## rhombohedral SnCdSb₂(11-20) (space group R3m), 9.4 Å thick film
DFT (PBE) results
valence band maximum below the vacuum level: 4.5 eV

## rutile TiO2 (space group P42/mnm), (100) surface, 9.2 Å film
DFT (PBEsol) results
surface energy: 0.8 J m-2
lab value: TiO2 (rutile, P42/mnm): mean surface energy 2.2 J/m² (surface enthalpy)

## Y2GaN3 (space group R3)
DFT (PBE) results
remark: doubtful: it includes the strain energy of another functional's geometry
ΔEf: -1.3 eV/atom

## tetragonal NbTaTiC₃(110) (space group I4mm), 4.4 Å thick film
MACE-MPA-0 (machine-learned potential) results
surface energy: 2.0 J m-2

## monoclinic ordered Hf₀.₅Zr₀.₅S₁.₂₅Se₀.₇₅ (space group Cm)
PBE+D3(BJ) results
hole effective mass (harmonic mean over directions): 0.328 m0

## orthorhombic SiO₂(100) (space group Pna2₁), 10.3 Å thick film
DFT (PBEsol) results
CBM depth below vacuum: 4.7 eV
lab value: SiO2 (amorphous): electron affinity 0.9 eV (300 K, approximate)

## rhombohedral AlInO₃ (space group R3c)
SevenNet-l3i5 (machine-learned potential) results
c44: 83.17 GPa

## Zr2Ti3MoN6 (space group Cm)
PBEsol+SOC results
D(E) averaged from about 0.4 eV below to about 0.4 eV above EF: 0.413 states/eV per atom

## orthorhombic InNiPdSb(100) (space group Pmn2₁), 5.5 Å thick film
r2SCAN+rVV10 results
work function Φ: 4.3 eV

## monoclinic ordered Ga₀.₂₅Al₀.₇₅As(010) (space group Cm), 6.0 Å thick film
r2SCAN meta-GGA results
CBM depth below vacuum: 4.4 eV

## tetragonal Al₄CuTi (space group I-4m2), neutral N at an interstitial site, 24-atom host supercell, chemical potentials taken from the elemental phases
PET-OMat-S (machine-learned potential) results
formation enthalpy: -0.4 eV

## trigonal ordered Cd₀.₅Mg₀.₅S (space group P3m1)
PET-OMAD-S (machine-learned potential) results
ΔEf: -1.0 eV/atom

## pyrite-type ZnSe₂
DFT (PBEsol) results
unit-cell parameter a: 6.234 Å
D_calc: 6.124 g/cc
average nearest-neighbor distance: 2.458 Å
separation of the closest pair of atoms: 2.378 Å
lab value: a = 6.29 Å (pyrite, synthesized under high pressure)

## rhombohedral Si₃C(11-20) (space group R3m), 4.9 Å thick film
WC results
D(E) averaged from about 0.2 eV below to about 0.2 eV above EF: 0.376 states/eV per atom

## CdI2-type SnSe₂, isolated sheet, 2 monolayers
PBE+D3(BJ) results
calculated lowest direct bandgap: 0.946 eV
lab value: bulk SnSe2 (P-3m1): smallest direct gap 1.62 eV (optical measurement)

## L12 FeNi₃
DFT-LDA results
D(E) averaged from about 0.2 eV below to about 0.2 eV above EF: 0.762 states/eV per atom
spin polarization near EF: -59.60 %
largest on-site spin moment: 2.853 μB
lab value: ordered moment 2.97 μB (Cu3Au type (L1_2), for Fe, 298 K, neutron diffraction and magnetization)

## B2 NiAl (space group Pm-3m), Zn atom occupying an Al lattice site, 1 of 16 replaced
DFT (PBEsol) results
D(E) averaged from about 0.4 eV below to about 0.4 eV above EF: 0.455 states/eV per atom

## trigonal SiC₂(11-20) (space group P-3m1), 4.4 Å thick film
Tersoff (force field) results
surface energy: 1.7 J m-2

## PtCuAl4 (space group I422), Ga substituting for Al, 1 in 16
DFT (PBE) results
unit-cell parameter a: 6.138 Å
lattice parameter c: 5.001 Å
mean dopant–neighbour distance over the 15 closest atoms: 3.009 Å
ΔV/V (per-atom volumes): 0.241 %

## orthorhombic Ag₃LaBa₂O₇ (space group Pmmm)
r2SCAN meta-GGA results
D(E) averaged from about 0.4 eV below to about 0.4 eV above EF: 0.181 states/eV per atom

## orthorhombic ZrGeO₄(100) (space group Cmmm), 6.5 Å thick film
rigid-ion Morse (force field) results
surface energy: 2.2 J m-2

## rhombohedral ordered InP₀.₅As₀.₅(11-20) (space group R3m), 4.3 Å thick film
DFT (PBE) results
valence band maximum below the vacuum level: 5.3 eV

## orthorhombic CoB(010) (space group Pnma), 7.6 Å thick film
MACE-MPA-0 (machine-learned potential) results
surface energy: 2.6 J m-2

## MoSTe (space group P63mc)
PBE0@PBE results
calculated widest band gap in the vicinity of the Fermi level: 1.422 eV
calculated energy of the lowest unoccupied state relative to the highest occupied state: 1.422 eV